- wurtzite gallium monoarsenide: DFT-LDA cell volume per atom 22.5 Å³/atom [lab value: GaAs (F-43m): volume 22.59 Å³/atom (diffraction)]
- LaY2O4 in Cmcm, +1.5% biaxial strain in the (001) plane: MACE-MPA-0 (machine-learned potential) cell volume per atom 15.4 Å³/atom
- Cd6BeS3Te4 in #160, pressure: 2 GPa: r²SCAN cell volume per atom 28.0 Å³/atom
- SrC2-II in C2/c: HSE cell volume per atom 19.3 Å³/atom [lab value: volume 19.25 Å³/atom (diffraction)]
- YAu in Cmcm: GGA-PBEsol cell volume per atom 23.1 Å³/atom [lab value: YAu (Pm-3m): volume 22.54 Å³/atom (diffraction)]
- CaIrIn in #62: HSE cell volume per atom 21.9 Å³/atom
- Ti7W5 in #65: r²SCAN cell volume per atom 16.4 Å³/atom
- MnRhNiAl in Pmmm: DFT-LDA cell volume per atom 12.2 Å³/atom
- orthorhombic SiS2 in Ibam: r2SCAN+D3(BJ) cell volume per atom 24.1 Å³/atom [lab value: volume 24.65 Å³/atom (diffraction)]
- Ta2MoWS8 in Pmm2: r2SCAN+D3(BJ) cell volume per atom 18.7 Å³/atom
- MgBi2O4 in #12, pressure: 3 GPa: HSE cell volume per atom 13.8 Å³/atom
- CoNiCu3 in Imm2: EAM (force field) cell volume per atom 11.5 Å³/atom
- hydrogen bromide (HBr) in #107: PET-OMAD-S+D3(BJ) (machine-learned potential) cell volume per atom 21.0 Å³/atom [lab value: HBr (Cmc21): volume 23.36 Å³/atom (diffraction)]
- BaAl2SnO6 in P4/mmm, at 12 GPa: BEEF-vdW cell volume per atom 10.4 Å³/atom
- C6H7N3OS in #14, pressure: 2 GPa: PET-OMAD-S+D3(BJ) (machine-learned potential) cell volume per atom 8.8 Å³/atom [lab value: C6H7N3OS (P21/c) at ambient pressure: volume 10.95 Å³/atom (293 K, diffraction)]
- Au2AsSe in #166: PET-MAD-S 1.6 (machine-learned potential) cell volume per atom 20.0 Å³/atom
- La4As2SSe2 in #12, under uniaxial strain of +1% in the [010] direction: GGA-PBEsol cell volume per atom 27.3 Å³/atom
- Ti3Ni2Si3Ge in Cm: PET-OMat-S (machine-learned potential) cell volume per atom 14.0 Å³/atom
- Fe6In2SnPb3 in Imm2, at 9 GPa: MACE-MPA-0 (machine-learned potential) (remark: not the ground state) cell volume per atom 17.8 Å³/atom
- vanadium trichloride (VCl3) in #148: DFT-LDA cell volume per atom 20.0 Å³/atom [lab value: volume 22.62 Å³/atom (diffraction)]
- MnAs2O6 in #162, parallel spins: MS1 cell volume per atom 10.7 Å³/atom
- Au2AlBSe4 in I-4: PBEsol+D3 cell volume per atom 20.6 Å³/atom
- NiCd8 in I4/mmm: GGA-PBEsol cell volume per atom 19.2 Å³/atom
- C4H7I2NS2 in #9, under uniaxial strain of +1.6% in the [010] direction: GGA-PBEsol cell volume per atom 15.5 Å³/atom [lab value: unstrained C4H7I2NS2 (Cc): volume 15.58 Å³/atom (293 K, diffraction)]
- TiCu3 in #221: optB88-vdW cell volume per atom 13.3 Å³/atom
- CaIrIn2 in Cmcm: GGA-PBEsol cell volume per atom 21.8 Å³/atom
- Mg2CdZn4O7 in R3m: GGA-PBEsol cell volume per atom 12.4 Å³/atom
- cubic titanium disulphide in #227: SG4 cell volume per atom 18.4 Å³/atom [lab value: TiS2 (C2/m): volume 39.12 Å³/atom (diffraction)]
- ordered Hg0.5Mg0.5Se0.5Te0.5 in #160: GGA-PBEsol cell volume per atom 30.9 Å³/atom
- layered perovskite distrontium titanate, ε_biax = +0.5% in the (001) plane: CHGNet 0.3.0 (machine-learned potential) cell volume per atom 14.1 Å³/atom [lab value: unstrained Sr2TiO4 (I4/mmm): volume 13.58 Å³/atom (diffraction)]
- La2InTe in Cmcm: r²SCAN cell volume per atom 33.8 Å³/atom
- MnFe4Al3 in #123, under uniaxial strain of -2% in the [001] direction: r²SCAN (remark: doubtful: it relaxed to a cell whose proportions differ from the given one's by over 8%) cell volume per atom 12.7 Å³/atom